Measurements on LaNi2AsN (Cmcm) find a band gap of 0 eV (metallic, no gap). With DFT (PBEsol), we obtain for LaNi2AsN [Cmcm] a calculated E_gap of 0.0 eV. When HgBr2 (Cmc21) is measured, a = 4.628, b = 6.802, c = 12.476 Å (diffraction, on the paper's own axes). With r²SCAN+D3(BJ), we obtain for HgBr2 [Cmc21] (at a pressure of 1.5 GPa) a cell length c of 12.16 Å. Calculations on Sr2Hg3ZnGa4 [P-4m2] with HSE06 hybrid DFT yield a formation energy of -0.4 eV per atom. Calculations on CuTaVO6 [P-1] (P-1 ordered phase, 67% dissimilar pairs) with r2SCAN meta-GGA (remark: not the ground state; doubtful) yield an electron effective mass m* of 2.53 m₀. Calculations on AgCdGaTe2Se [Cc] (biaxial ε∥ = -3%, (100) plane) with PBEsol0 yield a calculated E_gap of 1.5 eV. With DFT (PBEsol), we obtain for BaZnIn [C2/m] an atomic volume of 28 Å^3/atom. As measured, Y2O3 (Ia-3) has a volume of 14.90 Å³/atom (295 K, diffraction). With r2SCAN meta-GGA, we obtain for A-type Y2O3 [P-3m1] an atomic volume of 14 Å^3/atom. Calculations on Mn2IrRu2PtAl2 [P-4m2] with r2SCAN meta-GGA yield a formation energy of -0.7 eV per atom.